{"formula": "Fe3Ir8", "sg": "C2/m", "case": "+3.38% shear strain between [001] and [010]", "xc": "MACE-MPA-0 (machine-learned potential)", "ΔE vs. the undeformed cell [meV per atom]": 10.63, "shear stress [GPa]": 7.231}
{"formula": "rhombohedral Na3Ag3As2", "sg": "No. 166", "xc": "HSE", "theoretical direct gap E_g,dir [eV]": 1.105}
{"formula": "RbMgCrCl6", "sg": "P312", "case": "on the lattice of RbMgCrBr6", "xc": "M08-HX", "theoretical band gap [eV]": 6.82}
{"formula": "cubic Co3Ge", "sg": "No. 221", "xc": "GGA-PBEsol", "elastic tensor component C12 [GPa]": 108.1, "elastic tensor component C44 [GPa]": 109.1, "largest on-site spin moment [μ_B]": 0.952, "ν (Hill average)": 0.257, "polycrystalline P-wave velocity [km/s]": 5.246, "aggregate shear-wave velocity V_S [km/s]": 2.999}
{"formula": "monoclinic C4H10N2O4", "sg": "No. 14", "xc": "rVV10", "volume per atom [Å³/atom]": 8.4, "observed": "volume 7.74 Å³/atom (313 K, diffraction)"}
{"formula": "monoclinic Mn8P2Sb5As", "sg": "No. 8", "xc": "GGA-PBEsol", "theoretical band gap [eV]": 0.00}
{"formula": "tetragonal Ti2CrIr2CuGa2", "sg": "No. 115", "case": "P-4m2 order with 67% unlike pairs", "xc": "GGA-PBEsol", "N(E) within ~0.4 eV of E_F [states/eV per atom]": 0.519, "relative energy taking the P-4m2 atomic ordering with 100% unlike-species pairs as zero [meV per atom]": 67.42}
{"formula": "orthorhombic CaCu2O3", "sg": "No. 59", "case": "+3% uniaxial strain along [100], other dimensions held", "xc": "HISS", "N(E) within ~0.4 eV of E_F [states/eV per atom]": 0.197, "ΔE vs. the undeformed cell [meV per atom]": 7.694, "uniaxial normal stress (compression negative) [GPa]": 6.504}
{"formula": "tetragonal Cs2FeF5", "sg": "No. 123", "xc": "r²SCAN", "volume per atom [Å³/atom]": 21.7}
{"formula": "K2S5", "sg": "C2/m", "xc": "MACE-MPA-0 (machine-learned potential)", "remark": "without LO-TO splitting", "top zone-centre optical mode [cm⁻¹]": 493}
{"formula": "tetragonal Sr2CuSeO6", "sg": "No. 87", "xc": "r²SCAN", "theoretical band gap [eV]": 0.75}
{"formula": "tetragonal Ti2MoGe2", "sg": "No. 127", "xc": "r2SCAN+D3(BJ)-ATM", "enthalpy of formation [eV per atom]": -0.62}
{"formula": "trigonal Sn5SSe9", "sg": "No. 156", "xc": "rVV10", "bulk modulus B_0 [GPa]": 35}
{"formula": "B20 manganese silicide", "sg": "No. 198", "case": "+1% biaxial strain in the (110) plane", "xc": "CHGNet 0.3.0 (machine-learned potential)", "volume per atom [Å³/atom]": 11.4, "observed": "unstrained MnSi (P213): volume 11.82 Å³/atom (diffraction)"}
{"formula": "α-copper(I) gallium oxide", "case": "+1.5% uniaxial strain along [11-20]", "xc": "r²SCAN", "volume per atom [Å³/atom]": 11.1, "observed": "unstrained CuGaO2 (R-3m): volume 11.32 Å³/atom (diffraction)"}
{"formula": "monoclinic Zr4IrPdP2", "sg": "No. 6", "xc": "OFR2", "remark": "doubtful: it includes the strain energy of another functional's geometry", "enthalpy of formation [eV per atom]": -1.08}